Simulation summary

Crystal & Space group & Case & expt. & Method & Remark & Result \\
\hline
PbCdSeTe & P3m1 & - & - & PBEsol & doubtful & one-third of the trace of the high-frequency dielectric tensor 9.241; zero-frequency electronic refractive index (directional average) 3.040 \\
Ca$_{2}$SrF$_{6}$ & P$\bar{3}$m1, #164 & -3.6% biaxial strain in the (0001) plane, other dimensions held & - & r2SCAN & - & one-third of the trace of the high-frequency dielectric tensor 2.244 \\
Tl3Br2I & P-6m2 & +0.5% uniaxial strain along [0001] & - & AM05 & - & one-third of the trace of the high-frequency dielectric tensor 5.471; zero-frequency electronic refractive index (directional average) 2.339 \\
ordered Sc$_{0.5}$Al$_{0.5}$N & P4/mmm, #123 & -2% biaxial strain in the (001) plane & - & PBE & doubtful & one-third of the trace of the high-frequency dielectric tensor 10.10 \\
YGaN2 & P3m1 & +2.4% biaxial strain in the (0001) plane, other dimensions held & - & r2SCAN & doubtful & one-third of the trace of the high-frequency dielectric tensor 6.824 \\
Na3LiS4 & P-3m1 & - & - & PBEsol & doubtful & one-third of the trace of the high-frequency dielectric tensor 4.704; zero-frequency electronic refractive index (directional average) 2.169 \\
Ba$_{2}$OTe & P3m1, #156 & at 1.5 GPa & - & PBE & doubtful & one-third of the trace of the high-frequency dielectric tensor 4.944 \\
argutite (germania) & - & +2% biaxial strain in the (100) plane & unstrained GeO2 (P42/mnm): electronic permittivity 4.4 (along c); unstrained GeO2 (tetragonal, rutile, P42/mnm): refractive index 2.05 & PBE & doubtful & one-third of the trace of the high-frequency dielectric tensor 4.848; zero-frequency electronic refractive index (directional average) 2.202 \\
Na2PdC2 & P-3m1 & +2% biaxial strain in the (0001) plane, other dimensions held & - & PBEsol & doubtful & one-third of the trace of the high-frequency dielectric tensor 7.831; zero-frequency electronic refractive index (directional average) 2.798 \\
PbCsCl$_{2}$Br & P4/mmm, #123 & - & - & PBE & doubtful & one-third of the trace of the high-frequency dielectric tensor 3.685; zero-frequency electronic refractive index (directional average) 1.920 \\
vacancy-ordered double perovskite potassium hexabromoplatinate & Fm$\bar{3}$m, #225 & - & - & LDA & doubtful & one-third of the trace of the high-frequency dielectric tensor 4.087; zero-frequency electronic refractive index (directional average) 2.022 \\
ordered Sb$_{2}$Se$_{0.5}$S$_{2.5}$ & P2$_{1}$/m, #11 & - & - & PBEsol & doubtful & one-third of the trace of the high-frequency dielectric tensor 15.61; zero-frequency electronic refractive index (directional average) 3.951 \\
NaLiClBr & R3m, #160 & +1.5% biaxial strain in the (0001) plane & - & r2SCAN & - & one-third of the trace of the high-frequency dielectric tensor 2.718 \\
zinc-blende ZnTe & - & - & electronic permittivity 7.28, refractive index 3.06 (zincblende, single crystal, at 589 nm, 298 K) & PBE & doubtful & one-third of the trace of the high-frequency dielectric tensor 9.102; zero-frequency electronic refractive index (directional average) 3.017 \\
AlB$_{2}$N$_{2}$P & P3m1, #156 & - & - & PBEsol & doubtful & one-third of the trace of the high-frequency dielectric tensor 6.788; zero-frequency electronic refractive index (directional average) 2.605 \\
RbO$_{3}$Cl & R3m, #160 & +1.6% uniaxial strain along [1-100], other dimensions held & unstrained RbO3Cl (R3m): refractive index 1.484 (powder, at 589 nm, along c, grain immersion in white light) & PBE+D3(BJ) & - & one-third of the trace of the high-frequency dielectric tensor 2.275; zero-frequency electronic refractive index (directional average) 1.508 \\
chalcopyrite ZnSiAs2 & I-42d & -3% biaxial strain in the (001) plane & unstrained ZnSiAs2 (I-42d): electronic permittivity 10.475 (along c), refractive index 3.1 (experimental value quoted from a compilation) & PBEsol & doubtful & one-third of the trace of the high-frequency dielectric tensor 13.01; zero-frequency electronic refractive index (directional average) 3.607 \\
MoW$_{3}$S$_{7}$Se & P3m1, #156 & - & - & r2SCAN+D3(BJ)-ATM & doubtful & one-third of the trace of the high-frequency dielectric tensor 11.70 \\
Na$_{3}$OCl & Pm$\bar{3}$m, #221 & +2% biaxial strain in the (001) plane, other dimensions held & - & PBE & - & one-third of the trace of the high-frequency dielectric tensor 2.881; zero-frequency electronic refractive index (directional average) 1.697; signed birefringence (n$_{ε}$ − n$_{ω}$) -0.005 \\
MgO (magnesia) & F$\bar{4}$3m, #216 & - & MgO (Fm-3m): electronic permittivity 3.01 & PBE & - & one-third of the trace of the high-frequency dielectric tensor 3.073 \\
AlSb (aluminum antimonide) & F$\bar{4}$3m, #216 & +3% uniaxial strain along [001], other dimensions held & unstrained AlSb (F-43m): electronic permittivity 10.2 (optical dielectric constant) & r2SCAN & - & one-third of the trace of the high-frequency dielectric tensor 10.36 \\
ordered Mg$_{0.5}$Zn$_{0.5}$O & P3m1, #156 & -3% biaxial strain in the (10-10) plane, other dimensions held & - & r2SCAN+D4 & - & one-third of the trace of the high-frequency dielectric tensor 3.659; zero-frequency electronic refractive index (directional average) 1.913 \\
Ti$_{2}$AlCuO$_{6}$ & R3, #146 & - & - & r2SCAN & doubtful & one-third of the trace of the high-frequency dielectric tensor 8.158; zero-frequency electronic refractive index (directional average) 2.856 \\
Zn2In2O5 & P63/mmc & - & Zn2In2O5 (phase not stated): refractive index 2.4 (film, approximate value) & PBE & doubtful & one-third of the trace of the high-frequency dielectric tensor 5.522; zero-frequency electronic refractive index (directional average) 2.350 \\